Computed values

MgHf2N3 (No. 71) / r2SCAN, from the optical spectrum / ω_p,intra: 5.39 eV
Sr4La5C18 (P4/mmm) / r2SCAN, from the optical spectrum / ω_p,intra: 3.72 eV
Cs2Rb4O (No. 139) / r2SCAN, from the optical spectrum / ω_p,intra: 2.27 eV
SrCuPF (No. 129) / r2SCAN+rVV10, from the optical spectrum / ω_p,intra: 2.41 eV
Ca9Pd (No. 162) / r2SCAN, from the optical spectrum / ω_p,intra: 3.36 eV
DyNi4Cd (No. 216) / r2SCAN, from the optical spectrum / ω_p,intra: 3.42 eV
MgCu2Sn (No. 225) / r2SCAN, from the optical spectrum / ω_p,intra: 5.84 eV
Y2MnTe7 (No. 63) / r2SCAN+rVV10, from the optical spectrum / ω_p,intra: 5.34 eV
platinum ditelluride (No. 166) / r2SCAN, from the optical spectrum / ω_p,intra: 2.58 eV [measured: PtTe2 (P-3m1): plasma energy 3.43 eV (in the basal plane, at 10 K, from infrared reflectivity, on a single crystal)]
AlZrTe (No. 129) / r2SCAN+rVV10, from the optical spectrum / ω_p,intra: 4.27 eV
Dy2PCl2 (No. 164) / r2SCAN, from the optical spectrum / ω_p,intra: 3.55 eV
SmCuAsO (No. 129) / r2SCAN+rVV10, from the optical spectrum / ω_p,intra: 3.50 eV